First-principles data

Within r²SCAN, the (110) surface of CdO in F-43m (10.6 Å film) is found to have an E_vac − E_VBM of 5.86 eV. Within GGA-PBEsol, an ultrathin sheet of Mo2 S6 W1 is found to have an E_vac − E_VBM of 5.90 eV. Within rSCAN, the (10-10) facet of wurtzite InN (15.5 Å film) is found to have an E_vac − E_VBM of 5.40 eV. Within DFT-LDA, the (0001) facet of A-type Y2O3 in P-3m1, No. 164 (17.7 Å film) is found to have an E_vac − E_VBM of 6.71 eV. The (11-20) facet of Ga1 Li1 Se2 in R3m, No. 160 (8.1 Å film) was studied in DFT-LDA, where its E_vac − E_VBM equals 5.95 eV. Within GGA-PBE, the (010) facet of Al1 As2 B3 P2 in Cm, No. 8 (8.5 Å film) is found to have an E_vac − E_VBM of 5.14 eV. The (110) facet of sphalerite (ZnS) (5.7 Å film) was studied in DFT-LDA, where its E_vac − E_VBM equals 6.05 eV. In the lab, it shows an ionisation energy of 7.5 eV ((110) face, photoemission). An ultrathin sheet of C1 Ge2 O2 in I-4m2, No. 119 (1 layer) was studied in r2SCAN+D3(BJ), where its E_vac − E_VBM equals 7.79 eV. The (001) facet of S2 Sn1 in Fd-3m, No. 227 (5.2 Å film) was studied in HSE, where its E_vac − E_VBM equals 6.57 eV. In experiments on S2 Sn1 (2H polytype, hexagonal layered, P-3m1), the ionisation energy is 6.44 eV (single crystal, (001) face, 300 K, XPS valence band and secondary electron cut-off). Within PBE+D3, a sheet of InGaS2 in P63mc (3 layers) (remark: doubtful) is found to have an E_vac − E_VBM of 6.29 eV. The (110) facet of Pb2 S3 Sn1 in I4/mmm, No. 139 (6.0 Å film) was studied in HSE06@PBE, where its E_vac − E_VBM equals 4.74 eV. The (100) facet of orthorhombic MgGeN2 (8.2 Å film) was studied in GGA-PBEsol, where its E_vac − E_VBM equals 4.91 eV. An ultrathin sheet of S3 W1 in P4/ncc, No. 130 (3 layers) was studied in GGA-PBE, where its E_vac − E_VBM equals 5.84 eV. Within PBE0@PBE, the neutral point defect V_Ge in a sheet of Ge1 S4 Sb2 (28-atom cell) (remark: doubtful) is found to have an E_vac − E_VBM of 6.55 eV. An ultrathin sheet of Bi1 S2 Sb3 Se2 Te2 was studied in GGA-PBE, where its E_vac − E_VBM equals 5.77 eV. The (001) facet of O6 P2 Zn1 in C2/c, No. 15 (4.7 Å film) was studied in RPBE, where its E_vac − E_VBM equals 8.05 eV. Within GGA-PBEsol, a (11-20) slab of Al2 Ca1 Si2 (about 8 Å thick) is found to have an E_vac − E_VBM of 3.76 eV. Within r²SCAN, the (11-20) facet of C1 Ge1 Si1 Sn1 in P3m1, No. 156 (7.4 Å film) is found to have an E_vac − E_VBM of 4.73 eV. The (110) facet of zinc blende Si0.5Ge0.5 in F-43m, No. 216 (3.9 Å film, hydrogen-capped) was studied in LAK, where its E_vac − E_VBM equals 5.24 eV. The (110) facet of B1 NaCl (6.0 Å film) was studied in HSE06@PBE, where its E_vac − E_VBM equals 7.12 eV. As measured, NaCl (Fm-3m) has an ionisation energy of 8.54 eV (photoelectric threshold). Within HSEsol, the (100) facet of ordered InAs0.5Sb0.5 in Pmn2_1, No. 31 (9.1 Å film) is found to have an E_vac − E_VBM of 5.19 eV. The (11-20) facet of As1 Ga2 In1 Sb2 in P3m1, No. 156 (4.3 Å film) was studied in GGA-PBE, where its E_vac − E_VBM equals 4.77 eV. Within HSE06@PBE, an ultrathin sheet of Mo1 Se1 Te1 in P-3m1, No. 164 (1 layer) (remark: doubtful) is found to have an E_vac − E_VBM of 5.61 eV. The (110) surface of 3C-SiC in F-43m (6.2 Å film, hydrogen-capped) was studied in WC, where its E_vac − E_VBM equals 5.18 eV. The (11-20) facet of Cu1 Ga1 S1 Se1 in P3m1, No. 156 (5.9 Å film) was studied in GGA-PBE, where its E_vac − E_VBM equals 5.17 eV. The (11-20) surface of In2GaSb3 in P3m1 (6.8 Å film) was studied in RPBE+D3, where its E_vac − E_VBM equals 4.35 eV. The (0001) facet of 4H-Ge in P6_3/mmc, No. 194 (13.2 Å film, hydrogen-capped) was studied in HSE, where its E_vac − E_VBM equals 4.66 eV. The (110) facet of ordered PbTe0.5S0.5 in P4/mmm, No. 123 (9.5 Å film) was studied in TPSS, where its E_vac − E_VBM equals 4.40 eV. The (010) facet of In1 S3 Sc1 in Cm, No. 8 (5.7 Å film) was studied in GGA-PBE, where its E_vac − E_VBM equals 5.85 eV. Within r²SCAN, a sheet of Ge2Sb2Se5 in P-3m1 (1 layer) is found to have an E_vac − E_VBM of 5.28 eV. The (010) facet of Cd1 O6 Ta1 V1 in Cm, No. 8 (5.5 Å film) was studied in GGA-PBE, where its E_vac − E_VBM equals 7.26 eV. Within r2SCAN+D3(BJ), an ultrathin sheet of Bi1 Sb1 Se2 Te1 in R3m, No. 160 (3 layers) (remark: doubtful) is found to have an E_vac − E_VBM of 5.39 eV.